Within GGA-PBEsol, Mn2NiPd (P4/mmm, tetragonal) is found to have a calculated bandgap energy of 0.00 eV.
Si3Sn2 (Cm, monoclinic) (+1% isotropic strain within the (001) plane) was studied in SevenNet-0 (machine-learned potential), where its energy relative to the unstrained structure equals 1.134 meV per atom and its average in-plane stress (tensile positive) equals 0.697 GPa.
O3W (Pm-3m, cubic) ((001) biaxial strain, ε_∥ = +3%, ε_⊥ = 0) was studied in GW (G0W0@PBEsol), where its calculated direct gap E_g,dir equals 1.808 eV. Measurements on unstrained O3W (P21/c) find a smallest direct gap of 3.5 eV (direct optical gap, photoelectrochemical).
GaAlP2 (P3m1) was studied in GGA-PBEsol, where its c33 equals 180.4 GPa, its c44 equals 38.47 GPa, its Hill-averaged Poisson ratio equals 0.265, its H_V (empirical estimate) equals 7.209 GPa, its longitudinal sound speed in the polycrystalline material equals 6.781 km/s and its transverse acoustic velocity v_T in polycrystalline form equals 3.836 km/s.
Within GGA-PBEsol, KNaF2 (R-3m) (remark: without LO-TO splitting) is found to have a top zone-centre optical mode of 282 cm^-1.
Within GGA-PBE, La3NbO7 (Cmcm) is found to have a mean atomic volume of 15.2 Å3/atom. When La3NbO7 (Cmcm) is measured, the volume is 15.01 Å³/atom (diffraction).
InSe (P63/mmc) was studied in GGA-PBE (remark: doubtful), where its Fermi velocity averaged over the Fermi surface equals 6.714 10⁵ m/s.
CoFeNi (I4mm, tetragonal) was studied in PET-OMat-S (machine-learned potential), where its mean atomic volume equals 11.1 Å3/atom.
Within MACE-MPA-0 (machine-learned potential), HfNbO8Ti2 (P-4m2, tetragonal) is found to have a mean atomic volume of 10.7 Å3/atom.
Al2InN5Sc2 (R-3m, rhombohedral) (R-3m configuration, 25% heteroatomic pairs) was studied in GGA-PBEsol, where its ΔH_f equals -1.26 eV per atom.
SSnTe (P3m1, trigonal) (at 2 GPa) was studied in PBE+D3(BJ), where its cell length a equals 3.852 Å, its unit-cell parameter c equals 23.20 Å, its D_calc equals 6.202 g/cm^3, its average nearest-neighbor distance ⟨d_NN⟩ equals 2.756 Å, its minimum distance from Te to its nearest neighbors equals 2.901 Å and its distance from tellurium to the furthest atom in its first coordination sphere equals 2.937 Å.
Within RPBE, CuPdSn2 (Pnnm, orthorhombic) (at the lattice parameters of AuCuSn2) is found to have a density of states within about 0.2 eV of the Fermi energy of 0.484 states/eV per atom.
O3SiZn (R32, rhombohedral) (ε_[11-20] = +3%, uniaxial) was studied in GGA-PBEsol, where its hole effective mass (harmonic mean over directions) equals 1.232 m_0, its energy relative to the unstrained structure equals 4.770 meV per atom and its uniaxial normal stress (compression negative) equals 5.919 GPa.
Y2InGaO6 (P-6m2) (-1% biaxial strain in the (10-10) plane) was studied in GGA-PBEsol, where its unit-cell parameter c equals 11.69 Å, its D_calc equals 5.832 g/cm^3, its average nearest-neighbor distance ⟨d_NN⟩ equals 2.050 Å, its minimum distance from In to its nearest neighbors equals 2.073 Å, its distance from indium to the furthest atom in its first coordination sphere equals 2.109 Å and its strain along the (10-10) plane normal equals 1.052 %.
Within PET-MAD-S 1.6+D3(BJ) (machine-learned potential), AsBrMo (R3m, rhombohedral) is found to have a bulk elastic modulus of 58 GPa.
Within PET-MAD-S 1.6 (machine-learned potential), C6PbSn5 (P3m1, trigonal) is found to have a lowest ω_opt(Γ) (< 0 if imaginary) of 48.83 cm^-1.